First-principles data

ZnPd$_2$Ta [P4/mmm, #123]; PET-OMat-S (machine-learned potential); V/N 15.4 Å³/atom
In2Ga2AlN5 [C2], (100) surface, 14.8 Å film; MS1; E$_{vac}$ − E$_{VBM}$ 5.22 eV
Ta3Mo2Cr3N4 [P4mm], neutral Mo vacancy (site 1 of 2), 48-atom cell, from the pure elements; GGA-PBEsol; formation enthalpy 3.60 eV
AuMoZr$_2$ [P4/mmm, #123], (110) slab, t$_{film}$ = 9.6 Å; GGA-PBEsol; density of states N(E) averaged over approximately E$_F$ ± 0.2 eV 0.937 states/eV per atom
Ti2GaN [R3m], (11-20) surface, 8.9 Å film; HISS; density of states N(E) averaged over approximately E$_F$ ± 0.2 eV 0.378 states/eV per atom
VMgO$_3$ [Cmcm, #63], substitutional Sc impurity at the vanadium site, 1 out of 8; GGA-PBEsol (remark: doubtful: the cell's symmetry or starting geometry may have kept it from a lower structure); ΔE$_{sub}$ -1.91 eV
wolframite indium niobate, substitutional Ga impurity at the Nb site, 1 out of 4; AM05; total magnetization of the cell 2 μB; maximum spin magnetic moment on a single atom 0.548 μB
InIr$_4$Sc$_5$ [P4/mmm, #123]; HSE; theoretical band gap 0.00 eV
Cu$_2$PtC$_6$N$_8$H$_6$ [P-3m1, #164], neutral antisite C on the Cu sublattice, 69 atoms per supercell; r²SCAN; total magnetization of the cell 1 μB; maximum spin magnetic moment on a single atom 0.648 μB
Cs2SnCl2I2 [I4/mmm], (100) surface, 8.3 Å film; PBEsol+D3 (remark: doubtful: it includes the strain energy of another functional's geometry); surface energy γ 0.27 J/m^2
AuSrP [I-4m2, #119], (100) slab, t$_{film}$ = 8.6 Å; GGA-PBEsol; density of states N(E) averaged over approximately E$_F$ ± 0.2 eV 0.428 states/eV per atom
Cu$_2$LaP$_2$ [P-3m1, #164], (10-11) slab, t$_{film}$ = 12.1 Å; DFT-LDA; density of states N(E) averaged over approximately E$_F$ ± 0.2 eV 0.655 states/eV per atom
Zn$_2$Zr$_3$O [P4$_1$32, #213]; r²SCAN; V/N 16.1 Å³/atom
ScHCl [R-3m, #166], sheet, thickness of 3 layers; r²SCAN; density of states N(E) averaged over approximately E$_F$ ± 0.2 eV 0.196 states/eV per atom
HfPdCuIn [F-43m], (110) surface, 13.6 Å film; GGA-PBEsol; density of states N(E) averaged over approximately E$_F$ ± 0.2 eV 0.557 states/eV per atom
Sn$_3$Si$_5$Ge$_8$ [R3m, #160]; GGA-PBEsol; density of states N(E) averaged over approximately E$_F$ ± 0.4 eV 0.098 states/eV per atom
Sn$_2$Ga$_3$PtCa$_3$ [P-62m, #189]; PET-MAD-S 1.6 (machine-learned potential); lowest Γ-point phonon frequency excluding acoustic modes (imaginary reported as negative) 65.73 cm⁻¹
K$_2$SBr$_6$ [Fm-3m, #225]; WC; ΔH$_f$ -0.95 eV atom⁻¹
Rh$_2$USi$_2$ [Fmmm, #69]; r²SCAN; density of states N(E) averaged over approximately E$_F$ ± 0.4 eV 0.568 states/eV per atom; maximum spin magnetic moment on a single atom 2.227 μB [measured: Rh2USi2 (I4/mmm): ordered moment 1.96 μB (powder, for U, 4.2 K, neutron diffraction)]
SnBaS$_3$ [Pnma, #62], (001) slab, t$_{film}$ = 21.8 Å; PET-MAD-S 1.6 (machine-learned potential); surface energy γ 0.64 J/m^2
VRb$_2$Br$_6$ [Fm-3m, #225], neutral Rb self-interstitial, 36 atoms per supercell; GGA-PBEsol; density of states N(E) averaged over approximately E$_F$ ± 0.4 eV 0.418 states/eV per atom; spin polarization around the Fermi energy 99.67 %; total magnetization of the cell 5 μB; maximum spin magnetic moment on a single atom 1.272 μB
Mo$_6$Ta$_5$Zr [C2/m, #12], neutral antisite Zr on the Mo sublattice (14-fold site), 24 atoms per supercell; r²SCAN; maximum atomic displacement in the host lattice 0.086 Å
PtTa [P4/nmm, #129], neutral vacancy on the Ta sublattice, 32-atom simulation cell, Pt-rich chemical potentials; r²SCAN+SOC (remark: doubtful: it includes the strain energy of another functional's geometry); formation enthalpy 2.47 eV
YAg8 [I4/mmm], (110) surface, 18.6 Å film; rev-vdW-DF2; work function 4.48 eV
Cr$_2$La$_2$C$_3$ [C2/m, #12], neutral N interstitial, relative to the pure elements, supercell of 28 atoms; OFR2 (remark: doubtful: it includes the strain energy of another functional's geometry); formation enthalpy -1.33 eV
Zn$_2$CaP$_2$ [P-3m1, #164], (10-11) slab, t$_{film}$ = 12.3 Å; GGA-PBEsol; surface energy γ 1.04 J/m^2
Hf3Zr3CN5 [Pmm2], neutral O interstitial, 24-atom cell, from the pure elements; AM05 (remark: doubtful: it includes the strain energy of another functional's geometry); formation enthalpy -0.13 eV
Mg2CdO3 [P2/m]; HSE; V/N 10.8 Å³/atom
Rb4K2Fe2O5 [Cm], neutral O vacancy (site 2 of 3), 26-atom cell, from the pure elements; r²SCAN (remark: doubtful); formation enthalpy 5.12 eV
Sr2PbO4-type cadmium orthostannate, substitutional Ru impurity at the Cd site, 1 out of 8; r²SCAN+D3(BJ)-ATM (remark: doubtful); total magnetization of the cell 0.490 μB; maximum spin magnetic moment on a single atom 0.332 μB
La$_2$Cu$_2$GeSn [P-6m2, #187], (11-20) slab, t$_{film}$ = 6.6 Å; r²SCAN; average nearest-neighbour interatomic distance 2.675 Å; z$_{max}$ − z$_{min}$ of the slab's atomic positions 4.926 Å; shortest nearest-neighbor distance 2.426 Å
AgLaSb$_2$ [P4/nmm, #129]; rev-vdW-DF2 (remark: doubtful); density of states N(E) averaged over approximately E$_F$ ± 0.4 eV 0.267 states/eV per atom